crystal; space group; theory; remark; result; expt.
NaCrSnS4; Pm; r²SCAN; -; "calculated density 3.45 g/cm³; formation energy ΔEcp relative to the most competing phases -1 meV atom⁻¹; cohesive energy per atom 3.76 eV atom⁻¹"; -
Rh4Zn2TlSn; P4/mmm; r²SCAN; -; "formation energy ΔEcp relative to the most competing phases 41 meV atom⁻¹; DOS at EF 0.17 per eV per atom"; -
SbPO4; P21/m; HSE; without LO-TO splitting; ω_max(Γ) 1124 cm-1; highest zone-centre phonon 1053 cm⁻¹ (monoclinic layered, powder, 300 K, Raman scattering)
BaSiH2; Pnma; HSE; -; calculated direct band gap 0.46 eV; -
BaSn2; P-3m1; PBEsol, Reuss's bound at 300 K; -; Reuss-averaged bulk modulus at 300 K (PBEsol) 34 GPa; -
C15 NaPt2; Fd-3m; GGA-PBEsol; -; "intrinsic (phonon-limited) resistivity along the easy transport direction at 300 K 11.58 μΩ cm; resistivity anisotropy ρ_max/ρ_min 1.00; Ziman resistivity ρe-ph at T = 77 K 2.24 μΩ cm; temperature coefficient of resistivity (TCR) due to electron-phonon scattering at 300 K 0.35 % per K; electron mean free time in the Drude model at 300 K 14.6 fs; PBEsol plasma energy 5.39 eV"; -
ScAuGe; P63mc; r2SCAN+rVV10; -; "plasmonic FOM (−Re ε/Im ε) at 1550 nm 0.00; reflectivity R(λ = 1550 nm) 50 %; variation of reflectance R with polarisation at 1550 nm 0 points"; -
KNa2Nb2O2(PO4)3; C2/c; r²SCAN; -; formation enthalpy -2.60 eV atom⁻¹; -
TlCa2SbTe4; Cmmm; r2SCAN, of the electrons alone; -; "double refraction 0.290; refractive index n 4.134"; -
Na2CdSn; P4/nmm; r2SCAN with spin-orbit coupling; -; signed inversion gap at the r2SCAN level (positive if normal, negative if inverted) 0.14 eV; -
Ni3Zn2; I4/mmm; r²SCAN; -; "largest atom-resolved magnetic moment 0.28 μ_B; magnetic polarization J 0.00 T; spin polarization ratio at the Fermi energy (absolute value) 0.0 %; FM stabilisation energy against the most favourable competing order -0.8 meV per magnetic atom"; -
LuPt2Au; I-4m2; r²SCAN; -; calculated band gap Eg 0.00 eV; -